First-principles data

| crystal | space group | system | theory | remark | result | measured |
|---|---|---|---|---|---|---|
| rhombohedral Sn$_{3}$Si$_{5}$Ge$_{8}$ | R3m | - | PBEsol | - | elastic constant C33 141.8 GPa; elastic constant C44 38.82 GPa; Poisson's ratio (Hill average) 0.242; Vickers hardness (empirical estimate) 6.246 GPa; longitudinal speed of sound in a polycrystal 5.091 km/s; transverse speed of sound in a polycrystal 2.971 km/s | - |
| Ta2Au | P4/nmm | - | r2SCAN | - | density of states within about 0.2 eV of the Fermi level 0.643 states/eV per atom | - |
| full-Heusler VRu$_{2}$Si | - | at 10 GPa | PBEsol | not the ground state; without LO-TO splitting | top optical phonon 326 cm-1 | - |
| rhombohedral NiRhF$_{6}$ | R$\bar{3}$ | (0001)-plane biaxial strain: +1.2% | PBEsol | - | net moment 0.37 μB/atom | - |
| rhombohedral BaRh$_{2}$Cu | R$\bar{3}$m | - | PBEsol | - | elastic constant C13 21.40 GPa; elastic constant C33 119.4 GPa; elastic constant C44 9.68 GPa; Drude plasma energy (mean over directions) 2.641 eV; Drude plasma energy (in the basal plane) 3.212 eV; resistivity times mean free path, ρλ (mean over directions) 17.98 10⁻¹⁶ Ω m² | - |
| tetragonal AgCuZnSiSe$_{4}$ | I$\bar{4}$ | - | HSE12 | - | lowest optical phonon at the zone centre (negative if imaginary) 52.42 cm⁻¹ | - |
| stannite-type Cu$_{2}$ZnSnS$_{4}$ | - | +1.5% uniaxial strain parallel to [100] | PBEsol | - | energy relative to the unstrained cell 0.686 meV/atom; uniaxial stress, positive in tension 0.775 GPa | - |
| trigonal La$_{4}$Y$_{2}$O$_{9}$ | P3m1 | - | r2SCAN | doubtful | hole mass (harmonic mean over directions) 5.110 m_e | - |
| Mg3Au2Zn | P4/mmm | - | HSE06 | - | computed band gap 0.00 eV | - |
| cubic Ni$_{2}$SiO$_{4}$ | Fd$\bar{3}$m | - | LDA | - | largest spin moment on one atom 1.559 μB | Ni2SiO4 (Pnma): ordered moment 2.08 μB (for Ni, the larger of two sites' moments, at 2 K, by neutron diffraction, on a powder) |
| HfSnGe2O8 | Cm | - | HSE06 | - | energy of formation -2.09 eV/atom | - |
| trigonal Be$_{3}$Mg$_{5}$S$_{6}$Se$_{2}$ | P3m1 | - | r2SCAN | - | hole mass (harmonic mean over directions) 0.634 m_e | - |
| hexagonal CrN | P$\bar{6}$m2 | keeping the MoN lattice | r2SCAN | - | density of states within about 0.2 eV of the Fermi level 1.544 states/eV per atom; mean Fermi velocity 1.761 10⁵ m/s; spin polarisation near the Fermi level 32.40 %; largest spin moment on one atom 1.878 μB | unstrained CrN (orthorhombic antiferromagnetic, Pnma): ordered moment 2.36 μB (for Cr, neutron diffraction) |
| rhombohedral Rb$_{2}$I$_{2}$Br$_{3}$Cl | R3m | - | SG4 | - | mean electronic relative permittivity 3.641; long-wavelength refractive index (mean over directions) 1.908; birefringence (extraordinary less ordinary index) 0.573 | - |
| monoclinic Hf$_{2}$TiSnSe$_{8}$ | C2/m | - | rVV10 | - | computed band gap 0.00 eV | - |
| orthorhombic Ca$_{2}$AsSb$_{2}$ | Immm | - | r2SCAN | - | energy of formation -0.87 eV/atom | - |